First-principles data

MgCd2S3 (space group P3m1); PBEsol; a 4.086 Å; lattice constant c 9.973 Å; crystal density 3.977 g cm⁻³; ⟨d_NN⟩ 2.484 Å
BiIn₂Se (space group #166), same cell size and shape as In₂BiTe; LDA; second-order elastic constant C13 30.60 GPa; second-order elastic constant C33 53.23 GPa; second-order elastic constant C44 20.82 GPa; Poisson's ratio ν_H in the Hill approximation 0.328; polycrystalline P-wave velocity 2.801 km/s; v_t (polycrystal) 1.417 km/s
In₂PdPt₃ (space group #123); LDA; ΔE_f -0.3 eV atom⁻¹
Mo2WN (space group P63/mmc); PET-OMat-S (machine-learned potential); ΔE_f 0.0 eV atom⁻¹
HfO₆Si₂ (space group #21), at p = 5 GPa; optB88-vdW; computed bandgap 5.1 eV
Al₅AsGa₃P₇ (space group #160), under biaxial strain of +0.75% in the (0001) plane; r²SCAN; V/N 21 Å^3/atom
molybdenum oxide tetrachloride (MoOCl₄) (space group #79); rev-vdW-DF2; B_0 15 GPa
HfSi3C4 (space group P-43m), Imm2 order with 50% unlike pairs; AK13; hole effective mass (harmonic mean over directions) 0.885 m0; median energy of optical transitions 6.211 eV
Pt₃Sb₄Sr₂Zr (space group #115), ε_biax = +2.4% in the (001) plane, all other strains zero; PBEsol (remark: doubtful); strain energy 15.58 meV atom⁻¹
AuCu₂GeTe₄ (space group #121), under biaxial strain of +1% in the (001) plane; HSE06; density of states within about 0.2 eV of the Fermi energy 0.423 states/eV per atom
AlAs₆Ga₆Sb (space group #160), ε_biax = +3% in the (112̄0) plane, all other strains zero; PBEsol; strain energy 18.93 meV atom⁻¹; average in-plane stress (tensile positive) 4.186 GPa
copper iron disulfide (CuFeS₂) (space group #115); PBEsol (remark: doubtful); V/N 16 Å^3/atom [lab value: volume = 18.03 Å³/atom (diffraction)]
C2H7N3O2 (space group P-1), +2.4% biaxial strain in the (010) plane; HSE06+D3; d_max from C to its first coordination shell 1.096 Å; perpendicular strain ε_⊥ along the (010) normal -1.927 %
LiPdV₂ (space group #123); MS1; density of states within about 0.2 eV of the Fermi energy 0.891 states/eV per atom
GeMn₂Pd₄Si (space group #38), ferromagnetic (110) planes stacked antiferromagnetically; PBEsol; magnetic moment 0.0 μ_B/atom
S₄Se₂Sn₂V (space group #8), magnetic ordering: ferromagnetic; HSE06+D3(BJ); magnetic moment 0.1 μ_B/atom